1. ZnAl2As2Te (Pca2_1, No. 29): HSE06 calculated minimum direct band gap 2.36 eV
2. HfZrO4 (P21/c): r2SCAN shear modulus G 117 GPa, Young's modulus E 301 GPa
3. Ca23PtSb8(BO3)8 (P-6m2), (11-22) surface: r2SCAN surface formation energy 1.12 J/m^2
4. AlNbTe2 (P-3m1, No. 164), (10-12) surface: PBEsol (remark: perhaps lowered by a distortion) surface formation energy 0.30 J/m^2
5. Ag2Hg2SiSe3S2 (P21): G₀W₀@r²SCAN (with r²SCAN's spin-orbit coupling added) calculated lowest direct G₀W₀ quasiparticle gap including SOC 1.36 eV, calculated G₀W₀+SOC gap difference Eg(direct) − Eg(fundamental) 0.00 eV
6. SrPb2Bi (P4/mmm, No. 123), neutral Bi-site vacancy (V_Bi): r²SCAN+rVV10 M_tot(with vacancy) − M_tot(pristine) 0.00 μB
7. Sc2Ga4O9 (P-3c1): HSE06 formation energy -2.51 eV/atom
8. SrSeO3 (P21/m): r²SCAN+rVV10 volume 15.0 Å³/atom [experiment: volume = 15.29 Å³/atom (295 K, diffraction)]